PET-OMat-S (machine-learned potential) run on ScPtAg2 (space group P4/mmm), at 10 GPa (remark: without LO-TO splitting) finished: highest Γ-point phonon frequency = 227 1/cm
DFT-LDA run on CdRhPdZn (space group F4̄3m) (remark: without LO-TO splitting) finished: highest Γ-point phonon frequency = 212 1/cm
PET-MAD-S 1.6 (machine-learned potential) run on Si₃GeC₆ (space group Cm), +1.5% (100) biaxial strain (remark: without LO-TO splitting) finished: highest Γ-point phonon frequency = 961 1/cm
PET-OMat-S (machine-learned potential) run on Mo₃Ir (space group Pm3̄n), uniaxial ε_[111] = +2%, ε⊥ = 0 (remark: without LO-TO splitting) finished: highest Γ-point phonon frequency = 249 1/cm
GGA-PBEsol run on Mg₂SnO₄ (space group C2/m) (remark: without LO-TO splitting) finished: highest Γ-point phonon frequency = 681 1/cm
r²SCAN run on In₄GaAs₅ (space group I4̄) (remark: without LO-TO splitting) finished: highest Γ-point phonon frequency = 241 1/cm [measured: In0.8Ga0.2As (alloy, F-43m): highest zone-centre phonon = 250 cm⁻¹ (far-infrared reflectivity)]
rev-vdW-DF2 run on Pb3SeTe2 (space group Immm) (remark: without LO-TO splitting) finished: highest Γ-point phonon frequency = 112 1/cm
r²SCAN run on BeCdZn₂S₄ (space group R3m) (remark: without LO-TO splitting) finished: highest Γ-point phonon frequency = 602 1/cm
PET-OMat-S (machine-learned potential) run on Cr₂Tl (space group I4/mmm) (remark: without LO-TO splitting) finished: highest Γ-point phonon frequency = 234 1/cm
r²SCAN run on In2Ga3Sb5 (space group R3m) (remark: without LO-TO splitting) finished: highest Γ-point phonon frequency = 217 1/cm
GGA-PBEsol run on LiLa₂NbO₆ (space group P2₁/c), applied [001]–[010] shear of +3% (remark: without LO-TO splitting) finished: highest Γ-point phonon frequency = 706 1/cm
vdW-DF3-opt2 run on KNO2 (space group Amm2) (remark: without LO-TO splitting) finished: highest Γ-point phonon frequency = 1290 1/cm
r²SCAN run on Rb₂WO₂F₄ (space group C2/m), lattice fixed to that of K₂WO₂F₄ (remark: without LO-TO splitting) finished: highest Γ-point phonon frequency = 889 1/cm
PET-MAD-S 1.6 (machine-learned potential) run on NbW₃Ru₂C₃ (space group P3m1) (remark: without LO-TO splitting) finished: highest Γ-point phonon frequency = 623 1/cm
GGA-PBEsol run on TiMo₃CN₃ (space group Pm3̄m) (remark: without LO-TO splitting) finished: highest Γ-point phonon frequency = 521 1/cm
r²SCAN run on Ga₂Al₂As₃Sb (space group Cmm2), uniaxial ε_[010] = +3%, ε⊥ = 0 (remark: without LO-TO splitting) finished: highest Γ-point phonon frequency = 351 1/cm
GGA-PBEsol run on RbCoSe₂ (space group I4̄m2) (remark: without LO-TO splitting) finished: highest Γ-point phonon frequency = 315 1/cm
PET-MAD-S 1.6+D3(BJ) (machine-learned potential) run on ScIn₂AlN₄ (space group R3m) (remark: without LO-TO splitting) finished: highest Γ-point phonon frequency = 685 1/cm
PET-MAD-S 1.6 (machine-learned potential) run on AgZn₂InS₄ (space group I4̄2m) (remark: without LO-TO splitting) finished: highest Γ-point phonon frequency = 326 1/cm
PET-OMAD-S (machine-learned potential) run on Ti5Cu (space group Cmmm) (remark: doubtful: it relaxed to a cell whose proportions differ from the given one's by over 8%; without LO-TO splitting) finished: highest Γ-point phonon frequency = 276 1/cm
MACE-MPA-0 (machine-learned potential) run on Lu₃O₄Br (space group P4/mmm) (remark: without LO-TO splitting) finished: highest Γ-point phonon frequency = 536 1/cm
HSE run on Ba₂CoO₃ (space group Immm) (remark: without LO-TO splitting) finished: highest Γ-point phonon frequency = 518 1/cm
r²SCAN+D3(BJ) run on NaN₃ (space group I4/mcm) (remark: without LO-TO splitting) finished: highest Γ-point phonon frequency = 2133 1/cm
PET-OMAD-S+D3(BJ) (machine-learned potential) run on K₄ZnSb₂ (space group R3̄m) (remark: without LO-TO splitting) finished: highest Γ-point phonon frequency = 295 1/cm